First-principles data

1. rutile SnO2 (P42/mnm), (110) surface, 6.7 Å film: SCAN ionisation energy 8.12 eV [experimental value: SnO2 (rutile, P42/mnm): ionisation energy 8.5 eV]
2. rhombohedral GaLiTe2(11-20) (R3m), 4.3 Å thin film: DFT-PBEsol ionisation energy 5.90 eV
3. InGaO3 (R-3), (0001) surface, 14.1 Å film: DFT-PBE ionisation energy 6.15 eV
4. scheelite GeO4Zr(001), 7.9 Å thin film: DFT-PBE ionisation energy 7.48 eV
5. rhombohedral ordered PbS0.75Se0.25(10-10) (R-3m), 6.2 Å thin film: DFT-HSE06 ionisation energy 5.00 eV
6. tetragonal Bi2O2S(101) (I4/mmm), 3.6 Å thin film: DFT-PBEsol ionisation energy 5.21 eV
7. tetragonal Cd3SSe2(100) (I-4m2), 6.5 Å thin film: DFT-PBE ionisation energy 5.70 eV
8. tetragonal ordered Sc0.6In0.2Al0.2N(110) (I4mm), 6.7 Å thin film: MS2 ionisation energy 3.90 eV
9. orthorhombic Na2O4Se(010) (Fddd), 10.4 Å thin film: DFT-PBE ionisation energy 7.10 eV
10. Cl6SiZn, freestanding sheet: DFT-PBEsol ionisation energy 7.48 eV
11. rutile CrO2(001) (P42/mnm), 4.4 Å thin film: WC ionisation energy 6.43 eV
12. corundum-type Ga2O3(0001), 6.7 Å thin film: DFT (LDA) ionisation energy 7.56 eV
13. monoclinic Cu2InLaO4(010) (C2/m), 5.5 Å thin film: DFT-PBE ionisation energy 3.93 eV
14. monoclinic ordered MoS1.5Se0.5 (P21/m), freestanding sheet, layer count 1: r2SCAN+D3(BJ) (remark: doubtful) ionisation energy 6.17 eV
15. monoclinic GaIn5Se6 (Cm), freestanding sheet, layer count 1: r2SCAN+D3(BJ) (remark: doubtful) ionisation energy 6.20 eV
16. tetragonal O4TaY(100) (I-4m2), 8.0 Å thin film: SCAN ionisation energy 6.88 eV
17. cubic CaFH(110) (F-43m), 7.7 Å thin film: DFT-PBE ionisation energy 4.96 eV
18. rutile HfO2(001), 8.0 Å thin film: DFT-HSE06 ionisation energy 6.27 eV
19. trigonal AlBN2(11-20) (P3m1), 8.6 Å thin film: DFT-PBEsol ionisation energy 5.16 eV
20. monoclinic I4LaSr(001) (C2/c), 6.2 Å thin film: DFT-PBE ionisation energy 2.96 eV
21. O5S3W4, freestanding sheet: DFT-r2SCAN (remark: doubtful) ionisation energy 5.41 eV
22. orthorhombic ordered Ba0.5Sr0.5FCl(110) (Imma), 4.3 Å thin film: PBE+D4 ionisation energy 7.53 eV
23. orthorhombic Hg2Te3Zn(010) (Imm2), 13.8 Å thin film: HSEsol ionisation energy 5.47 eV
24. Al5InP3As3 (Cm), (010) surface, 17.9 Å film: DFT (LDA) ionisation energy 5.37 eV
25. zinc-blende InSb (F-43m), (110) surface, 11.7 Å film: DFT-PBE ionisation energy 4.53 eV [experimental value: ionisation energy 4.77 eV (single crystal, (110) face, 300 K, p-type, 5e14 cm-3, photoelectric emission)]
26. 4H-CSi(10-10) (P63mc), 10.7-Å-thick slab passivated with hydrogen: HSE03 ionisation energy 5.49 eV
27. trigonal ordered HgS0.5Se0.5(11-20) (P3m1), 6.4 Å thin film: HSEsol ionisation energy 6.25 eV
28. NaCl-type BaSe(001), 9.9 Å thin film: WC ionisation energy 4.29 eV [experimental value: BaSe (cubic, Fm-3m): ionisation energy 4.7 eV (298 K, photoelectric threshold)]
29. InSbSe3, neutral vacancy on the Se sublattice (next to 3 Sb) in a sheet, 35-atom supercell: DFT-r2SCAN (remark: doubtful) ionisation energy 5.85 eV
30. monoclinic N5Sc4Y(110) (C2/m), 9.1 Å thin film: DFT-PBEsol ionisation energy 3.47 eV
31. tetragonal O6SnSr2Ti(100) (I4/m), 11.2 Å thin film: DFT-PBEsol ionisation energy 6.33 eV
32. HgZn4Se4Te (Imm2), (100) surface, 6.3 Å film: AM05 ionisation energy 5.41 eV